Computed values

Task: estimate the r2SCAN+rVV10 result for monoclinic RbAgPuTe2S (#11).
Answer: maximum local spin magnetic moment μ_spin within a sphere 4.38 μ_B

Q: What does r2SCAN+rVV10 give for trigonal NiCr2Te6 (#162)?
A: The maximum local spin magnetic moment μ_spin within a sphere is 3.03 μ_B.

Q: What does r²SCAN give for tetragonal LaVGe (#129)?
A: The maximum local spin magnetic moment μ_spin within a sphere is 1.66 μ_B.

Task: estimate the r²SCAN result for cubic cerium hexaboride (#221).
Answer: maximum local spin magnetic moment μ_spin within a sphere 0.95 μ_B
Measurements on CeB6 (Pm-3m) find an ordered moment of 0.7 μB (CaB6 type, for Ce, 1.3 K).

Task: estimate the r²SCAN result for rhombohedral Ti4Cr9 (#166).
Answer: maximum local spin magnetic moment μ_spin within a sphere 1.66 μ_B

Q: What does r²SCAN give for tetragonal Nb4FeCo (#97)?
A: The maximum local spin magnetic moment μ_spin within a sphere is 1.96 μ_B.

Task: estimate the r²SCAN result for Li3Sr2IrO6 (P-1).
Answer: maximum local spin magnetic moment μ_spin within a sphere 0.86 μ_B

Q: What does r2SCAN+U give for monoclinic KUCl5 (#15)?
A: The maximum local spin magnetic moment μ_spin within a sphere is 1.87 μ_B, the avg. spin splitting (VBM − 1 eV to VBM) is 0.004 eV, the mean spin-splitting energy over the first 1 eV of the unoccupied bands is 0.006 eV and the altermagnetic stabilisation energy, min E_other − min E_AM is 0.0 meV per magnetic atom.

Q: What does r2SCAN+U give for monoclinic Ba3Mo2O8 (#5)?
A: The maximum local spin magnetic moment μ_spin within a sphere is 0.42 μ_B and the altermagnetic stabilisation energy, min E_other − min E_AM is -0.7 meV per magnetic atom.

Q: What does r2SCAN+U give for LiVCl3 (C2/m)?
A: The maximum local spin magnetic moment μ_spin within a sphere is 2.49 μ_B.

Task: estimate the r2SCAN+U result for cubic Cr3B7O13I (#219).
Answer: maximum local spin magnetic moment μ_spin within a sphere 3.15 μ_B, avg. spin splitting (VBM − 1 eV to VBM) 0.000 eV, mean spin-splitting energy over the first 1 eV of the unoccupied bands 0.00 eV and altermagnetic stabilisation energy, min E_other − min E_AM 9.9 meV per magnetic atom

Task: estimate the r²SCAN result for Ba6Ru2ON6 (R-3).
Answer: maximum local spin magnetic moment μ_spin within a sphere 0.56 μ_B

Task: estimate the r2SCAN+U result for monoclinic Bi2MnScO6 (#15).
Answer: maximum local spin magnetic moment μ_spin within a sphere 3.34 μ_B and altermagnetic stabilisation energy, min E_other − min E_AM -3.2 meV per magnetic atom

Task: estimate the r2SCAN+rVV10 result for monoclinic Cs3Ce2AcSe6 (#12).
Answer: maximum local spin magnetic moment μ_spin within a sphere 1.02 μ_B

Q: What does r²SCAN give for orthorhombic TiFeSi (#38)?
A: The maximum local spin magnetic moment μ_spin within a sphere is 2.00 μ_B and the altermagnetic stabilisation energy, min E_other − min E_AM is -27 meV per magnetic atom.

Task: estimate the r²SCAN result for Co2Zn2Ge (P4/mbm).
Answer: maximum local spin magnetic moment μ_spin within a sphere 1.10 μ_B and altermagnetic stabilisation energy, min E_other − min E_AM -45 meV per magnetic atom

Task: estimate the r2SCAN+U result for cubic K2Ni2(SO4)3 (#198).
Answer: maximum local spin magnetic moment μ_spin within a sphere 1.75 μ_B, avg. spin splitting (VBM − 1 eV to VBM) 0.005 eV, mean spin-splitting energy over the first 1 eV of the unoccupied bands 0.00 eV and altermagnetic stabilisation energy, min E_other − min E_AM 0.0 meV per magnetic atom
As measured, it has an ordered moment of 2.44 μB (cubic langbeinite, single crystal, for Ni, 0.7 K, pulsed-field magnetization up to 60 T).

Task: estimate the r2SCAN+U result for NaNi(SO4)2 (P-3).
Answer: maximum local spin magnetic moment μ_spin within a sphere 1.40 μ_B

Task: estimate the r²SCAN result for orthorhombic Fe2B7 (#55).
Answer: maximum local spin magnetic moment μ_spin within a sphere 1.25 μ_B, avg. spin splitting (VBM − 1 eV to VBM) 0.012 eV, mean spin-splitting energy over the first 1 eV of the unoccupied bands 0.012 eV and maximum current spin polarization 10 %

Q: What does r2SCAN+U give for CaCrP2O7 (P21/c)?
A: The maximum local spin magnetic moment μ_spin within a sphere is 3.18 μ_B and the altermagnetic stabilisation energy, min E_other − min E_AM is -5.0 meV per magnetic atom.

Q: What does r2SCAN+U give for orthorhombic RbNpTaO6 (#74)?
A: The maximum local spin magnetic moment μ_spin within a sphere is 1.05 μ_B and the altermagnetic stabilisation energy, min E_other − min E_AM is -1.3 meV per magnetic atom.

Task: estimate the r²SCAN result for Pd2HfF8 (C2/m).
Answer: maximum local spin magnetic moment μ_spin within a sphere 1.39 μ_B

Q: What does r2SCAN+rVV10 give for monoclinic MnAlTe4 (#10)?
A: The maximum local spin magnetic moment μ_spin within a sphere is 3.50 μ_B.

Q: What does r²SCAN give for YZrIn2 (Pmmm)?
A: The maximum local spin magnetic moment μ_spin within a sphere is 0.31 μ_B.